Computed values

ordered WSe1.75Te0.25 (Cm, monoclinic) was studied in GFN1-xTB (tight binding) (remark: doubtful), where its mean electron mass equals 0.57 m_e.
ZrTi5N6 (C2/m) was studied in r2SCAN+rVV10, where its volume equals 9.9 Å³/atom.
MgMnF4 (P4/mmm, tetragonal) was studied in CHGNet 0.3.0 (machine-learned potential) (remark: doubtful: the cell is unstable against strain in DFT), where its bulk modulus equals 89 GPa.
ordered Ga0.5Al0.5N (P3m1, trigonal) ((0001) plane strained biaxially by -2%) was studied in HSE06@PBE, where its computed band gap equals 4.32 eV.
Na2O (Pn-3m) was studied in PBE, where its volume equals 21.6 Å³/atom. Experiment gives Na2O (Fm-3m) a volume of 14.25 Å³/atom (diffraction).
Within LDA, Mo3ReS7Se (P3m1, trigonal) ((0001) plane strained biaxially by +2%) (remark: doubtful) is found to have a density of states within about 0.4 eV of the Fermi level of 0.273 states/eV per atom and a spin polarisation near the Fermi level of 10.35 %.
Within PBE, RuTaO4 (Cmmm) is found to have a volume of 11.5 Å³/atom.
LiH (Fm-3m) (+2% uniaxial strain along [111]) was studied in LDA, where its energy relative to the unstrained cell equals 0.840 meV/atom and its uniaxial stress, positive in tension equals 2.149 GPa.